InAsO4 (C2221, #20) was studied in DFT-r2SCAN (remark: doubtful: two programs disagree under PBEsol), where its unit-cell parameter b equals 7.400 angstrom.
HBr phase III was studied in r2SCAN+D3(BJ), where its unit-cell parameter b equals 5.243 angstrom, its density ρ equals 3.060 g/cm^3, its average nearest-neighbour interatomic distance equals 1.450 angstrom and its closest interatomic contact involving hydrogen equals 1.450 angstrom. In experiments on HBr (Cmc21), a = 6.12, b = 5.44, c = 5.614 Å (diffraction, on the paper's own axes). In experiments on HBr (cubic, Fm-3m), the density is 2.78 g/cm³ (100 K).
AgCu2O4 (Imma) (-1.5% biaxial strain in the (010) plane) was studied in DFT-r2SCAN, where its unit-cell parameter b equals 10.20 angstrom, its lattice parameter c equals 5.769 angstrom, its density ρ equals 5.721 g/cm^3, its average nearest-neighbour interatomic distance equals 1.878 angstrom, its shortest Cu–neighbor distance in the first coordination shell equals 1.853 angstrom and its first-shell Cu bond distance (max.) equals 1.859 angstrom.
PdAu2F5 (C2/m) was studied in r2SCAN+D3(BJ) (remark: doubtful), where its unit-cell parameter b equals 10.34 angstrom, its shortest Au–neighbor distance in the first coordination shell equals 2.078 angstrom and its first-shell Au bond distance (max.) equals 2.078 angstrom.
Within r2SCAN+D3(BJ), C2F6Se (P21/m) (at 3 GPa) is found to have a unit-cell parameter b of 7.183 angstrom, a lattice parameter c of 5.550 angstrom, a density ρ of 3.352 g/cm^3 and an average nearest-neighbour interatomic distance of 1.491 angstrom.
Within DFT-r2SCAN, Au8In2Sb (C2/m) is found to have a unit-cell parameter b of 13.06 angstrom, a lattice parameter c of 5.549 angstrom, a density ρ of 14.51 g/cm^3, an average nearest-neighbour interatomic distance of 2.814 angstrom and a β angle of the conventional unit cell of 131.4 °.
Y2TaCo2 (Immm) (+3% biaxial strain in the (001) plane) was studied in DFT-r2SCAN, where its unit-cell parameter b equals 5.649 angstrom, its lattice parameter c equals 8.912 angstrom, its density ρ equals 8.010 g/cm^3 and its lattice strain Δd/d0 of the (001) planes equals -2.926 %.
Within r2SCAN+D3(BJ), C10H16N2O3S4 (C2/c, #15) (remark: doubtful: two programs disagree under rVV10) is found to have a unit-cell parameter b of 3.984 angstrom.
Within DFT-PBEsol, ZnV2O6 (C2, #5) (-3% uniaxial strain along [100]) is found to have a unit-cell parameter b of 3.533 angstrom, a density ρ of 3.957 g/cm^3, an average nearest-neighbour interatomic distance of 1.735 angstrom and an average lateral strain of -1.685 %. Measurements on unstrained ZnV2O6 (C2) find a density of 4350 kg/m³.
AlAu3O6 (C2/m) (+0.5% uniaxial strain along [010]) was studied in DFT-HSE06, where its unit-cell parameter b equals 6.131 angstrom, its lattice parameter c equals 4.404 angstrom, its density ρ equals 9.675 g/cm^3, its average nearest-neighbour interatomic distance equals 1.930 angstrom, its shortest Al–neighbor distance in the first coordination shell equals 1.894 angstrom and its first-shell Al bond distance (max.) equals 1.954 angstrom.
SiSe2 (Ibam, #72) was studied in HSE06+D3 (remark: doubtful: two programs disagree under rev-vdW-DF2), where its unit-cell parameter b equals 10.44 angstrom. When it is measured, b = 9.669 Å (structure determination, on the paper's own axes).
C8H6F3NO (P-1) (at 1.5 GPa) was studied in r2SCAN+D3(BJ) (remark: doubtful: two programs disagree under rVV10), where its unit-cell parameter b equals 6.857 angstrom, its lattice parameter c equals 10.70 angstrom and its change in cell volume equals -9.037 %.
Within r2SCAN+D3(BJ), C28H22O2S4 (P21/c) (remark: doubtful: two programs disagree under rVV10) is found to have a unit-cell parameter b of 5.444 angstrom. When C28H22O2S4 (P21/c) is measured, a = 10.771, b = 5.514, c = 20.877 Å (single crystal, 293 K, single-crystal X-ray diffraction, on the paper's own axes).
C14H8Se2 (P21/c, #14) (at 6 GPa) was studied in HSE06+D3, where its unit-cell parameter b equals 5.652 angstrom, its lattice parameter c equals 7.204 angstrom, its density ρ equals 2.514 g/cm^3, its average nearest-neighbour interatomic distance equals 1.218 angstrom, its shortest Se–neighbor distance in the first coordination shell equals 1.852 angstrom and its first-shell Se bond distance (max.) equals 1.854 angstrom. Experimentally, C14H8Se2 (P21/c) has a = 12.037, b = 6.025, c = 8.42 Å (on the paper's own axes).
Pb4Sn3S6Se (Cm, #8) (-2% uniaxial strain along [010]) was studied in DFT-HSE06, where its unit-cell parameter b equals 4.104 angstrom, its density ρ equals 6.563 g/cm^3 and its average nearest-neighbour interatomic distance equals 2.793 angstrom.
Ca3Mn2N4 (C2/m, #12) (no spin) was studied in DFT-PBEsol, where its unit-cell parameter b equals 3.298 angstrom, its density ρ equals 4.149 g/cm^3 and its average nearest-neighbour interatomic distance equals 1.990 angstrom.
C6N4 (P21/c, #14) was studied in r2SCAN+D3(BJ) (remark: doubtful), where its unit-cell parameter b equals 6.032 angstrom. In the lab, it shows b = 6.214 Å (295 K, diffraction, on the paper's own axes).
C4H6O2 (Fdd2, #43) was studied in r2SCAN+D3(BJ), where its unit-cell parameter b equals 27.03 angstrom, its density ρ equals 1.323 g/cm^3 and its average nearest-neighbour interatomic distance equals 1.079 angstrom.
Within HSE06+D3, CHN5O3 (Cc, #9) (-2.4% uniaxial strain along [001]) (remark: doubtful: two programs disagree under rVV10) is found to have a unit-cell parameter b of 9.302 angstrom. As measured, CHN5O3 (Cc) has a = 7.995, b = 9.14, c = 6.227 Å (single crystal, 173 K, single-crystal X-ray diffraction, on the paper's own axes).
Within r2SCAN+D3(BJ), HfTe5 (Cmcm, #63) (+1.5% uniaxial strain along [001]) (remark: doubtful) is found to have a unit-cell parameter b of 14.72 angstrom. Experiment gives HfTe5 (Cmcm) a = 3.964, b = 14.443, c = 13.684 Å (10 K, powder diffraction, on the paper's own axes).
C4H10Se (P1, #1) (+0.5% biaxial strain in the (010) plane) was studied in r2SCAN+D3(BJ) (remark: doubtful), where its unit-cell parameter b equals 5.306 angstrom and its lattice parameter c equals 10.62 angstrom.
Within DFT-r2SCAN, Au9CuAg2 (Cmmm, #65) (at 16 GPa) is found to have a unit-cell parameter b of 11.96 angstrom, a lattice parameter c of 7.994 angstrom, a density ρ of 18.19 g/cm^3, an average nearest-neighbour interatomic distance of 2.756 angstrom, a shortest Cu–neighbor distance in the first coordination shell of 2.729 angstrom and a change in cell volume of -8.262 %.
Within DFT-r2SCAN, Au6Cu5 (Immm, #71) is found to have a unit-cell parameter b of 6.940 angstrom, a density ρ of 14.75 g/cm^3 and an average nearest-neighbour interatomic distance of 2.645 angstrom.
Within r2SCAN+D3(BJ), C3H3N3S3 (P-1, #2) (at 1 GPa) is found to have a unit-cell parameter b of 8.723 angstrom, a lattice parameter c of 11.17 angstrom, a density ρ of 1.945 g/cm^3, an average nearest-neighbour interatomic distance of 1.265 angstrom, a shortest H–neighbor distance in the first coordination shell of 1.023 angstrom and a first-shell H bond distance (max.) of 1.030 angstrom. Experimentally, C3H3N3S3 (P-1) has a = 6.969, b = 8.807, c = 11.356 Å (single crystal, 173 K, single-crystal X-ray diffraction, on the paper's own axes).